compound; space group; system; method; remark; result; expt.
Pb2HfSnO6; Pmm2; -2% biaxial strain in the (010) plane; PET-OMat-S (machine-learned potential); -; "strain-induced change in total energy 8.732 meV atom⁻¹; ⟨σ∥⟩ (tension positive) -5.054 GPa"; -
rock-salt CsI; -; (001) plane strained biaxially by +3%, remaining dimensions unchanged; DFT-PBEsol; without LO-TO splitting; highest optical phonon frequency at Γ 64 cm^-1; unstrained CsI (Pm-3m): highest zone-centre phonon = 63.7 cm⁻¹ (give or take 1.7)
Nb6SiAs; Pm-3, no. 200; -; DFT-PBE; -; average volume per atom 16.8 Å³/atom; -
In3GaSe2S2; P3m1, no. 156; -; DFT (LDA); -; calculated lowest direct bandgap 0.384 eV; -
La2ScAlO6; P4/mmm, no. 123; -; DFT (r2SCAN); doubtful: it includes the strain energy of another functional's geometry; ΔHf -3.66 eV per atom; -
TaV2 Laves phase; Fd-3m, no. 227; (001) in-plane biaxial strain of -4.5%; DFT (LDA); -; DOS near EF (about ±0.2 eV) 1.043 states/eV per atom; -
Pb2ZrSnO6; Fm-3m; -; DFT-PBEsol; -; average volume per atom 13.8 Å³/atom; -
Na2TaNbO6; Fm-3m; -1% uniaxial strain along [110]; DFT (r2SCAN); doubtful; harmonic mean of the directional hole effective masses 1.582 m_e; -
In2PI; P-6m2; -; rev-vdW-DF2; doubtful; me* 1.65 m_e; -
Au2In; Amm2, no. 38; -; SCAN; -; DOS near EF (about ±0.2 eV) 0.262 states/eV per atom; -
pyrite-type OsS2; Pa-3, no. 205; -; DFT (r2SCAN); -; lowest optical-branch frequency at the BZ center (negative for an imaginary mode) 141.0 cm^-1; -
TaNbN2; P3m1, no. 156; -; PET-OMAD-S (machine-learned potential); -; ΔHf -1.15 eV per atom; -
ferroelectric NaNO2; -; under +1.5% shear between [001] and [100]; PET-MAD-S 1.6 (machine-learned potential); -; lowest optical-branch frequency at the BZ center (negative for an imaginary mode) 127.1 cm^-1; -
Ga2Al3As4Sb; R3m; -; PBEsol+D3; doubtful: the gap is so narrow that the bands may be inverted; harmonic mean of the directional hole effective masses 0.202 m_e; -
Ho9VRe3Pb; P63/mmc, no. 194; -; DFT-PBE; -; ΔHf -0.04 eV per atom; -
FePt3; P4/mmm, no. 123; P = 1.5 GPa; DFT-PBEsol; -; "cell parameter a 3.858 Å; lattice constant c 3.814 Å; density 18.75 g/cm^3; average nearest-neighbour interatomic distance 2.713 Å; minimum first-shell coordination distance d_min of Fe 2.713 Å; longest Fe–neighbour distance in the first coordination sphere 2.728 Å"; FePt3 (isoferroplatinum, Pm-3m) at ambient pressure: density = 18.42 g/cm³ (calculated from X-ray cell)
elpasolite (K2NaAlF6); -; (110) plane strained biaxially by +3%, remaining dimensions unchanged; DFT-PBEsol; -; "strain-induced change in total energy 6.368 meV atom⁻¹; ⟨σ∥⟩ (tension positive) 2.927 GPa"; -
YOI; P4/nmm, no. 129; -; PBE+D3(BJ); -; average volume per atom 23.2 Å³/atom; -
Fe2GeS4; Fd-3m; -; DFT-PBEsol; -; DOS near EF (about ±0.4 eV) 0.565 states/eV per atom; -
ZrTiGe2; Cmmm, no. 65; -; DFT-PBE; -; average volume per atom 17.8 Å³/atom; -
TaNb3As2N2; Cm; -; DFT-PBEsol; -; average volume per atom 13.8 Å³/atom; -
NiCu2Al3; Fmm2, no. 42; -; DFT-PBEsol; -; "density 5.256 g/cm^3; average nearest-neighbour interatomic distance 2.422 Å; cell parameter a 4.798 Å; b 8.743 Å; lattice constant c 8.036 Å; mean distance between the nickel site and the 13 closest atoms 2.836 Å"; -
SrCuSb; F-43m, no. 216; -; PET-OMat-S (machine-learned potential); -; average volume per atom 26.2 Å³/atom; -
ZrCl4; P2/c, no. 13; (001) in-plane biaxial strain of -1.2%; r²SCAN+rVV10; -; calculated energy band gap 3.94 eV; -